DFT results

Formula, Space group, System, Theory, Remark, Result, measured
Li₂ZnSiO₄, Pmn2₁, -, r²SCAN, -, "single-axis rms displacement u_rms (Li, 0 K) 0.078 Å; single-axis rms displacement u_rms (Zn, 0 K) 0.042 Å; single-axis rms displacement u_rms (Si, 0 K) 0.041 Å; single-axis rms displacement u_rms (O, 0 K) 0.054 Å", -
defect chalcopyrite HgAl₂S₄, -, -, r²SCAN, -, ε∞ 5.26; ionic dielectric constant 4.68; index of refraction (n) 2.29; optical birefringence 0.088; below-gap reflectance 0.154; αel 22.3 Å³ per formula unit, -
Ca2WO5, C2, holes, r2SCAN + SOC, -, thermopower at 600 K for a doping level of 1e+18 cm⁻³ 777 μV K⁻¹; thermopower at 600 K for a doping level of 1e+19 cm⁻³ 579 μV K⁻¹; thermopower at 600 K for a doping level of 1e+20 cm⁻³ 381 μV K⁻¹; thermopower at 600 K for a doping level of 1e+21 cm⁻³ 191 μV K⁻¹, -
Na₂TiOS₂, P2₁/c, at 300 kelvin, r²SCAN, -, frequency at which the normalised accumulated lattice thermal conductivity reaches 50% 53 cm-1; frequency at which the normalised accumulated lattice thermal conductivity reaches 90% 480 cm-1, -
La₄Bi₂O₉, P1, free holes, HSE06 + SOC, -, thermopower at 900 K for a doping level of 1e+18 cm⁻³ 750 μV K⁻¹; thermopower at 900 K for a doping level of 1e+19 cm⁻³ 552 μV K⁻¹; thermopower at 900 K for a doping level of 1e+20 cm⁻³ 353 μV K⁻¹; thermopower at 900 K for a doping level of 1e+21 cm⁻³ 153 μV K⁻¹, -
AgCuGa₂O₄, P6̄m2, free carriers (electrons), HSE06 + SOC, -, maximum S²σ/τ at 300 K 2.9 ×10¹⁰ W/(m K² s); maximum S²σ/τ at 600 K 7.6 ×10¹⁰ W/(m K² s); maximum S²σ/τ at 900 K 12 ×10¹⁰ W/(m K² s), -
AgMgGaTe₃, Cm, -, r2SCAN+rVV10, -, phonon free energy at 50 K 23 meV per atom; phonon free energy at 100 K 15 meV per atom; phonon free energy at 200 K -12 meV per atom; phonon free energy at 298 K -51 meV per atom; phonon free energy at 600 K -214 meV per atom; phonon free energy at 1000 K -490 meV per atom, -
ThCr2Si2-type YIr₂Si₂, -, -, r²SCAN, -, average frequency weighted by the Y partial VDOS 138 cm-1; average frequency weighted by the Ir partial VDOS 143 cm-1; average frequency weighted by the Si partial VDOS 359 cm-1, -
Ge₂B₂O₅, P1, at 600 kelvin, r²SCAN, -, frequency at which the normalised accumulated lattice thermal conductivity reaches 50% 41 cm-1; frequency at which the normalised accumulated lattice thermal conductivity reaches 90% 162 cm-1, -
hexagonal perovskite Ba₅Ta₄O₁₅, -, at 600 kelvin, r²SCAN, -, lattice thermal conductivity along the a axis 2.3 W m⁻¹ K⁻¹; lattice thermal conductivity along the b axis 2.3 W m⁻¹ K⁻¹; c-axis lattice thermal conductivity 1.5 W m⁻¹ K⁻¹, -
CuAu-ordered CuAlS₂, -, -, r²SCAN, -, static dielectric constant κ 8.0, CuAlS2 (I-42d): static permittivity 7
ordered W₀.₇₅Mo₀.₂₅Se₂, P6̄m2, -, r²SCAN, -, "electron-phonon contribution to the band gap temperature coefficient at 300 K (fixed lattice) -0.20 meV/K; band gap ZPR at fixed lattice parameters -30 meV; phonon-induced band gap shift at 300 K (fixed lattice, including zero-point motion) -71 meV", -
BaSrLaBiO₆, Pc, -, r²SCAN, -, constant-volume specific heat capacity at 298 K 0.317 J/g·K, -
Cd₂GeAs₄, Pnma, -, r²SCAN, -, mean on-site interatomic force constant (IFC) for Cd 72 N/m; mean on-site interatomic force constant (IFC) for Ge 181 N/m; mean on-site interatomic force constant (IFC) for As 145 N/m, -
Sc₂SnTe₄, C2/m, free holes, r2SCAN + SOC, "The undoped crystal's own electrons and holes change the coefficient by 10 μV/K or more up to 10¹⁹ per cm³ at 300 K, up to 10²⁰ at 600 K and up to 10²⁰ at 900 K, and the second set's often at heavier doping and lower temperature too. Those values, of which some even have their sign reversed, hang on the gap, and on giving electrons and holes the same relaxation time. r2SCAN usually makes a gap too narrow. HSE06 gives these bands a gap of 0.27 eV", thermopower at 900 K for a doping level of 1e+18 cm⁻³ -44 μV K⁻¹; thermopower at 900 K for a doping level of 1e+19 cm⁻³ -31 μV K⁻¹; thermopower at 900 K for a doping level of 1e+20 cm⁻³ 74 μV K⁻¹; thermopower at 900 K for a doping level of 1e+21 cm⁻³ 63 μV K⁻¹, -
LiAl(PO4)(OH), P-1, electrons, HSE06 + SOC, -, thermopower at 300 K for a doping level of 1e+18 cm⁻³ -406 μV K⁻¹; thermopower at 300 K for a doping level of 1e+19 cm⁻³ -215 μV K⁻¹; thermopower at 300 K for a doping level of 1e+20 cm⁻³ -69 μV K⁻¹, -